{"formula": "FrK2AgAu2As2", "sg": "C2/m", "xc": "PET-MAD-S 1.6+D3(BJ) (machine-learned potential)", "remark": "without LO-TO splitting", "highest zone-center phonon [cm⁻¹]": 224}
{"formula": "trigonal TlHgCsCl₆", "sg": "P312", "xc": "HSEsol", "remark": "doubtful", "hole mass (harmonic mean over directions) [m_e]": 4.540}
{"formula": "rhombohedral Ga₃AlO₆", "sg": "R3", "experimental value": "Al0.5Ga1.5O3 (alloy, monoclinic beta, C2/m): band gap = 5.15 eV (film, XPS energy loss onset)", "xc": "GLLB-SC", "theoretical band gap [eV]": 5.76}
{"formula": "monoclinic Pd₃Cu₂AuPt₂", "sg": "C2/m", "case": "uniaxial strain ε = +3.6% along [010]", "xc": "r2SCAN", "longest distance from Pd to its first shell of neighbours [Å]": 2.782, "mean transverse strain [%]": -1.310}
{"formula": "monoclinic Ni₂Sr₂As₂N", "sg": "C2/m", "case": "uniaxial strain ε = -1% along [001]", "xc": "PBEsol", "density of states within about 0.2 eV of the Fermi level [states/eV per atom]": 0.584, "energy relative to the unstrained cell [meV/atom]": 0.574, "uniaxial stress, positive in tension [GPa]": -1.067}
{"formula": "tetragonal MgSr₂BaAs₂O", "sg": "I4mm", "xc": "HSE06", "theoretical band gap [eV]": 1.73}
{"formula": "monoclinic C₁₀H₂₄P₂O₄", "sg": "C2/m", "case": "uniaxial strain ε = +2% along [001]", "xc": "RS-DDH", "theoretical smallest direct gap [eV]": 7.109}
{"formula": "rhombohedral Sn₂Ge₃", "sg": "R3m", "xc": "LAK", "density of states within about 0.2 eV of the Fermi level [states/eV per atom]": 0.028}
{"formula": "trigonal InAlSi₂Te₆", "sg": "P312", "xc": "rev-vdW-DF2", "shear modulus (Hill average) [GPa]": 16.15, "Young's modulus (Hill average) [GPa]": 40.55, "elastic constant C11 [GPa]": 82.89, "elastic constant C12 [GPa]": 26.30, "elastic constant C13 [GPa]": 9.60}
{"formula": "orthorhombic Cu₅Ni₆Rh", "sg": "Immm", "xc": "r2SCAN", "theoretical band gap [eV]": 0.00}
{"formula": "monoclinic Si₂CGe", "sg": "C2/m", "xc": "r2SCAN", "remark": "doubtful: a label or description may not fit the structure that was computed", "volume [Å³ per atom]": 16.3}
{"formula": "orthorhombic Be₂Cd₃Se₄Te", "sg": "Imm2", "xc": "PBEsol", "hole mass (harmonic mean over directions) [m_e]": 0.521, "shear modulus (Hill average) [GPa]": 22.53, "Young's modulus (Hill average) [GPa]": 59.23, "Poisson's ratio (Hill average)": 0.314, "longitudinal speed of sound in a polycrystal [km/s]": 3.867}